Computed values

When TiNbGaC (P6<sub>3</sub>mc) is calculated with HSE, the formation energy is -0.83 eV per atom.

When Sc<sub>2</sub>RuAl<sub>3</sub> (P6<sub>3</sub>/mmc) is calculated with HSE (remark: doubtful: it includes the strain energy of another functional's geometry), the formation energy is -0.75 eV per atom.

We ran PET-MAD-S 1.6 (machine-learned potential) on ordered Mg<sub>0.4</sub>Zn<sub>0.6</sub>S<sub>0.8</sub>Se<sub>0.2</sub> (I-4m2) and found that its formation energy is -1.23 eV per atom.

We ran MS-PBEl on Sr<sub>3</sub>Co<sub>2</sub>RhIr<sub>3</sub>Ge<sub>6</sub> (F222) (remark: doubtful: it includes the strain energy of another functional's geometry) and found that its formation energy is -0.59 eV per atom.

We ran TPSS on BaAl<sub>2</sub>Ga<sub>2</sub>O<sub>7</sub> (P6<sub>3</sub>/m) (remark: doubtful: it includes the strain energy of another functional's geometry) and found that its formation energy is -2.63 eV per atom.

We ran BLYP on KRhF<sub>6</sub> (R-3m) (remark: doubtful: it includes the strain energy of another functional's geometry) and found that its formation energy is -2.02 eV per atom.

We ran rVV10 on Bi<sub>5</sub>SbSe<sub>3</sub>Te<sub>6</sub> (Cm) and found that its formation energy is -0.26 eV per atom.

We ran rMS-RPBEl on MgLa<sub>2</sub>Co<sub>2</sub> (Immm) (remark: doubtful: it includes the strain energy of another functional's geometry) and found that its formation energy is 0.02 eV per atom.

We ran PET-OMat-S (machine-learned potential) on ordered Ba<sub>0.5</sub>Sr<sub>0.5</sub>CaCuN (Amm2) and found that its formation energy is -0.43 eV per atom.

When BaSr<sub>2</sub>S<sub>3</sub> (C2/c) is calculated with HSE, the formation energy is -2.31 eV per atom.

We ran r²SCAN on Ca2ZnCu11Ge4 (I4/mmm) and found that its formation energy is -0.21 eV per atom.

We ran r2SCAN+SOC on orthorhombic SrRbCl₃ (Pnma) (remark: doubtful: it includes the strain energy of another functional's geometry) and found that its formation energy is -2.61 eV per atom.

When Nb<sub>2</sub>MoSiGe (Pmc2<sub>1</sub>) is calculated with SCAN (remark: doubtful: it includes the strain energy of another functional's geometry), the formation energy is -0.46 eV per atom.

We ran HSE on Ga2Al3AsSb4 (Cm) and found that its formation energy is -0.31 eV per atom.

When NaClF2 (R-3m) is calculated with HSE (remark: doubtful: it includes the strain energy of another functional's geometry), the formation energy is -1.62 eV per atom.

We ran OFR2 on ordered Ta<sub>0.25</sub>Nb<sub>0.75</sub>PtSi (Pm) (remark: doubtful: it includes the strain energy of another functional's geometry) and found that its formation energy is -0.78 eV per atom.

When ordered Sn<sub>0.75</sub>Ge<sub>0.25</sub>Te<sub>0.375</sub>Se<sub>0.625</sub> (I4/mmm) is calculated with r2SCAN+SOC (remark: doubtful: it includes the strain energy of another functional's geometry), the formation energy is -0.25 eV per atom.

When LaYGeSe (R3m) is calculated with r²SCAN, the formation energy is -1.65 eV per atom.

When Hf2Nb2CN3 (P2/m) is calculated with r²SCAN, the formation energy is -1.33 eV per atom.

We ran LAK on InBiSe<sub>2</sub> (R3m) (remark: doubtful: it includes the strain energy of another functional's geometry) and found that its formation energy is -0.38 eV per atom.

When YAgSnTe<sub>3</sub> (P2<sub>1</sub>/m) is calculated with vdW-DF2 (remark: doubtful: it includes the strain energy of another functional's geometry), the formation energy is -0.61 eV per atom.

We ran PET-OMAD-S (machine-learned potential) on TlSe-type KInS2 (I4/mcm) and found that its formation energy is -0.94 eV per atom.

We ran r²SCAN on CaPd4Zn2 (I4/mmm) and found that its formation energy is -0.53 eV per atom.

When NbSe<sub>5</sub> (Cmcm) is calculated with PET-OMAD-S (machine-learned potential) (remark: doubtful: it includes the strain energy of another functional's geometry), the formation energy is -0.47 eV per atom.

We ran r²SCAN on Sc<sub>4</sub>Sb<sub>3</sub>AsO<sub>12</sub> (R3m) and found that its formation energy is -2.56 eV per atom.

When SC16 GaAs (Pa-3) is calculated with PET-OMat-S (machine-learned potential), the formation energy is -0.20 eV per atom. Measurements on GaAs (F-43m) find a formation enthalpy of -87.8 kJ/mol (at 298 K, by tin solution calorimetry).

When a sheet of 1T-Ta2CS2 (P-3m1) (1 layer) is calculated with r2SCAN+D3(BJ), the formation energy is -1.08 eV per atom.

We ran GGA-PBEsol on CsCo3O6 (C2/m) and found that its formation energy is -1.27 eV per atom.

When Co<sub>6</sub>Ga<sub>2</sub>Al<sub>4</sub>ZnIn (C2/m) is calculated with vdW-DF2 (remark: doubtful: it includes the strain energy of another functional's geometry), the formation energy is -0.17 eV per atom.

We ran GGA-PBEsol on Pt2AgSe3 (P-3m1) and found that its formation energy is -0.29 eV per atom.

When MnRe<sub>3</sub>Al<sub>2</sub> (Amm2) is calculated with RPA@r2SCAN, the formation energy is -0.23 eV per atom.

We ran HSE on La<sub>2</sub>PdIn<sub>2</sub> (C2/m) (remark: doubtful: it includes the strain energy of another functional's geometry) and found that its formation energy is -0.76 eV per atom.